* vanadium dioxide, (001) film, about 7 Å thick: PBE lattice constant a 6.489 Å, lattice constant b 6.489 Å, mean distance to the nearest neighbour 1.835 Å, height between the outermost atoms 5.660 Å
* defect chalcopyrite ZnGa2Te4 (space group I-4): PBE lattice constant a 6.057 Å, lattice constant c 12.01 Å [experimental value: a = 5.937, c = 11.87 Å (defect chalcopyrite, 298 K, structure type marked uncertain)]
* 1T-hafnium disulfide: PBE+D3(BJ) lattice constant a 3.598 Å, lattice constant c 5.756 Å, density 6.243 g/cm³, mean distance to the nearest neighbour 2.536 Å, mean spacing of the layers 5.756 Å [experimental value: a = 3.64 Å (hexagonal), density 6.03 g/cm³ (hexagonal, theoretical density)]
* LiBGeO4 (space group I-4, #82), Hg replacing Li (Hg_Li), under -1.2% of biaxial strain in the (001) plane, 1 in 8: PBEsol lattice constant a 4.456 Å, lattice constant c 7.151 Å, mean distance from the doped site to its 4 nearest neighbours 2.283 Å, change in volume per atom 2.391 %
* laurite (ruthenium disulfide): r²SCAN lattice constant a 5.632 Å, density 6.142 g/cm³, mean distance to the nearest neighbour 2.245 Å, shortest distance between two atoms 2.187 Å [experimental value: a = 5.58 Å (pyrite), density 6.248 g/cm³ (pyrite, 298 K, X-ray diffraction)]
* ordered Hf0.5Zr0.5Si (space group Pmn21, #31): PBEsol lattice constant a 3.765 Å, lattice constant b 6.887 Å, lattice constant c 5.238 Å, density 7.968 g/cm³, mean distance to the nearest neighbour 2.578 Å, shortest distance between two atoms 2.454 Å
* Th8Al15Zn (space group R-3m): r²SCAN lattice constant a 11.36 Å, lattice constant c 13.88 Å
* LaIr2Si2 (space group I4/mmm): PBE lattice constant a 4.137 Å, lattice constant c 10.38 Å, density 10.83 g/cm³, mean distance to the nearest neighbour 2.584 Å, shortest distance between two atoms 2.427 Å [experimental value: a = 4.111, c = 10.3 Å (ThCr2Si2-type (low-temperature polymorph), 300 K, powder XRD)]
* Si2CGe (space group Cm, #8): PBEsol lattice constant a 11.43 Å, lattice constant b 3.404 Å, lattice constant c 6.210 Å, density 3.926 g/cm³, mean distance to the nearest neighbour 2.027 Å, β of the conventional cell 99.54 °
* rock-salt SnSb (space group Fm-3m), Mg substituting for Sn, 1 in 16: r²SCAN lattice constant a 6.125 Å, mean distance from the doped site to its 6 nearest neighbours 3.038 Å, change in volume per atom -0.613 %
* ordered ZnS0.8Te0.2 (space group I-4m2, #119): PBEsol lattice constant a 3.901 Å, lattice constant c 27.33 Å, density 4.654 g/cm³, mean distance to the nearest neighbour 2.362 Å, mean distance from Zn to its 4 nearest neighbours 2.384 Å
* SnSi4C3Ge2 (space group Cm, #8), P replacing Ge (P_Ge) (site 2 of 2), 1 in 6: PBE lattice constant a 6.040 Å, lattice constant b 3.487 Å, lattice constant c 14.90 Å, mean distance from the doped site to its 4 nearest neighbours 2.266 Å, change in volume per atom -1.072 %